First-principles data

## Se2 W1 [R-3m]
SevenNet-l3i5+D3(BJ) (machine-learned potential) results
volume: 19.9 Å³ per atom
lab value: Se2 W1 (P63/mmc): volume = 20.26 Å³/atom (diffraction)

## Cd3 Hg1 Te8 Zn4 [R3m]
DFT-r2SCAN results
mean electron effective mass: 0.08 electron masses

## Bi2 Ca4 O1 [I4/mmm], shear strain of +1.2% between the [001] and [100] directions
vdW-DF-C09 results
hole mass (harmonic mean over directions): 0.182 m_e
energy relative to the unstrained cell: 0.289 meV/atom
shear stress: 0.291 GPa

## C2H6Zn [P21/c], under 4 GPa
MACE-MPA-0+D3(BJ) (machine-learned potential) results
remark: doubtful: it relaxed to a cell whose proportions differ from the given one's by over 8%
volume: 8.5 Å³ per atom

## cubic Nb3Sn, biaxial ε∥ = +1%, (001) plane
WC results
density of states within about 0.2 eV of the Fermi level: 1.385 states/eV per atom

## Lu2 Se3 [R-3m]
r2SCAN+D3(BJ) results
density: 6.892 g/cm³
mean distance to the nearest neighbour: 2.742 Å
lattice constant a: 4.017 Å
lattice constant c: 30.36 Å
mean distance from the Se site to its first shell of neighbours: 2.823 Å

## pyrochlore Lu2V2O7 [Fd-3m], spins alternating (001) planes
DFT-r2SCAN results
calculated smallest direct gap: 0.685 eV

## Al1 Co1 Ir1 Ti1 [F-43m]
PBEsol+SOC results
net magnetic moment: 0.25 μB per atom